Computed values

Within Boltzmann equation in r²SCAN, Zn2GeTe4 (space group I-4) (temperature: 300) is found to have an average lattice thermal conductivity at 300 K from the Boltzmann transport equation with r2SCAN of 4.95 W/mK, a r2SCAN phonon thermal conductivity κph in the direction of poorest heat conduction at 300 K of 3.92 W/mK, a lattice thermal conductivity anisotropy κ_max/κ_min at 300 K (r2SCAN) of 1.39, a mean relative phonon linewidth at 300 K (r2SCAN) of 1.0 % and a wave-like tunneling fraction of the lattice thermal conductivity at 300 K from the Boltzmann transport equation with r2SCAN of 0.95 %.
Within Boltzmann equation in r²SCAN, Cu2In2SiS6 (space group C2) (temperature: 300) is found to have an average lattice thermal conductivity at 300 K from the Boltzmann transport equation with r2SCAN of 6.08 W/mK, a lowest directional κL at 300 K (r2SCAN, phonon BTE) of 5.81 W/mK, a max/min LTC anisotropy at 300 K (DFT-r2SCAN + BTE) of 1.13, a mean phonon Γ/ω at 300 K (r2SCAN BTE) of 2.72 % and a wave-like tunneling fraction of the lattice thermal conductivity at 300 K from the Boltzmann transport equation with r2SCAN of 1.83 %.
MgZnTeSe (space group Pca21) (temperature: 300) was studied in Boltzmann equation in r²SCAN, where its average lattice thermal conductivity at 300 K from the Boltzmann transport equation with r2SCAN equals 8.67 W/mK, its lowest directional κL at 300 K (r2SCAN, phonon BTE) equals 7.69 W/mK, its max/min LTC anisotropy at 300 K (DFT-r2SCAN + BTE) equals 1.30, its mean phonon Γ/ω at 300 K (r2SCAN BTE) equals 0.87 % and its wave-like tunneling fraction of the lattice thermal conductivity at 300 K from the Boltzmann transport equation with r2SCAN equals 1.21 %.
Within Boltzmann equation in r²SCAN+rVV10, InGeTe3 (space group R-3) (temperature: 300) is found to have an average lattice thermal conductivity at 300 K from the Boltzmann transport equation with r2SCAN of 1.75 W/mK, a lowest directional κL at 300 K (r2SCAN+vdW) of 0.697 W/mK, a max/min LTC anisotropy at 300 K (DFT-r2SCAN + BTE) of 3.26, a r2SCAN+vdW average phonon linewidth-to-frequency ratio at 300 K of 2.6 % and a wave-like tunneling fraction of the lattice thermal conductivity at 300 K from the Boltzmann transport equation with r2SCAN of 5.71 %. When it is measured, the thermal conductivity is 0.78 W/(m K) (polycrystal, 295 K, laser flash with Dulong-Petit heat capacity).